Computed values

[DFT (PBE)] ZnSn2O5(001) surface [Cmcm], slab thickness = 5.2 Å: electron affinity = 6.1 eV
[DFT (PBEsol)] InGa5N6 [P31m], (10-10) surface, 14.6 Å film: electron affinity = 4.6 eV
[DFT (PBEsol)] HfSnO4(010) surface [P21/m], slab thickness = 3.4 Å: electron affinity = 5.0 eV
[DFT (PBE)] Si3Ge2Sn(100) surface [Imm2], H-passivated thin film, t = 6.1 Å: electron affinity = 3.5 eV
[DFT (PBE)] YAlO3(11-20) surface [R-3c], slab thickness = 8.0 Å: electron affinity = 2.5 eV
[PBE+D3(BJ)] 1T-HfS2 [P-3m1], sheet, 2 layers: electron affinity = 5.2 eV
[r²SCAN+D3(BJ)-ATM] RbO3Br(11-20) surface [R3m], slab thickness = 9.2 Å: electron affinity = 2.3 eV
[DFT-LDA] SnSi2Ge3 [P3m1], (11-20) surface, 8.2 Å film, hydrogen-capped: electron affinity = 3.6 eV
[optB88-vdW] MoPBr [P63mc], nanosheet, number of layers: 1 (remark: doubtful): electron affinity = 5.9 eV
[DFT (PBE)] ScBiSSeTe, nanosheet (remark: doubtful): electron affinity = 4.9 eV
[DFT (PBE)] Si2CGe [P3m1], (11-20) surface, 6.8 Å film: electron affinity = 4.2 eV
[revPBE+D3(BJ)] ilmenite-type LiAsO3(11-20) surface [R-3], slab thickness = 7.2 Å: electron affinity = 4.8 eV
[optB88-vdW] SrBiS2F [P4/nmm], nanosheet, 2 layers thick (remark: doubtful: the k-points may have missed a band edge, or a crossing of bands): electron affinity = 4.7 eV
[DFT-LDA] α-cristobalite SiO2(001) surface, slab thickness = 12.4 Å: electron affinity = 4.8 eV; vs measured: SiO2 (amorphous): electron affinity = 0.9 eV (300 K, approximate)
[DFT (PBE)] ScAlO3 [R3c], (11-20) surface, 5.0 Å film: electron affinity = 2.3 eV
[HSEsol] α-SnSe [Pnma], sheet, 2 layers: electron affinity = 3.5 eV; vs measured: SnSe (orthorhombic (GeS-type, Pnma)): electron affinity = 4.03 eV ((100) face, photoemission plus optical absorption)
[DFT-LDA] rhombohedral Bi2Te3 [R-3m], nanosheet, 2 layers thick: electron affinity = 4.5 eV; vs measured: Bi2Te3 (R-3m): electron affinity = 5.2 eV
[DFT-LDA] baddeleyite-type HfO2(001) surface, slab thickness = 10.3 Å: electron affinity = 3.8 eV; vs measured: HfO2 (phase not stated): electron affinity = 2.5 eV
[DFT (PBE)] MgTiN2(001) surface [Pnma], slab thickness = 10.7 Å: electron affinity = 2.8 eV
[r²SCAN+rVV10] LiBiCl2Br2 [Cmmm], nanosheet, 2 layers thick: electron affinity = 3.8 eV
[r2SCAN meta-GGA] InTe, nanosheet: electron affinity = 3.9 eV
[PBE+U] ordered Zr0.5Ti0.5O2(010) surface [P21/m], slab thickness = 7.7 Å: electron affinity = 3.2 eV
[DFT-LDA] Sc2AlN3(010) surface [Immm], slab thickness = 4.5 Å: electron affinity = 3.1 eV
[optB88-vdW] PbSnTe3(11-20) surface [R3m], slab thickness = 8.7 Å: electron affinity = 4.4 eV
[optB88-vdW] wurtzite CdTe(11-20) surface [P63mc], slab thickness = 13.8 Å: electron affinity = 4.2 eV; vs measured: CdTe (F-43m): electron affinity = 4.2 eV
[PBEsol+D3] BiInSe3 [P21/m], nanosheet, 2 layers thick: electron affinity = 5.1 eV
[DFT (PBE)] YAgF4(11-20) surface [R-3m], slab thickness = 4.0 Å: electron affinity = 3.8 eV
[DFT (PBE)] CuP2 [P21/c], (001) surface, 13.7 Å film: electron affinity = 5.2 eV
[DFT-LDA] ordered GeSe0.5S0.5 [Pmc21], nanosheet, 2 layers thick (remark: doubtful): electron affinity = 3.7 eV
[DFT-LDA] Sc2InN3 [I4/mmm], (110) surface, 6.8 Å film: electron affinity = 3.1 eV
[rev-vdW-DF2] BP [P63/mmc], nanosheet, 3 layers thick: electron affinity = 5.1 eV
[DFT (PBE)] wurtzite ZnSe(11-20) surface [P63mc], slab thickness = 6.0 Å: electron affinity = 3.5 eV; vs measured: ZnSe (F-43m): electron affinity = 4.09 eV (300 K)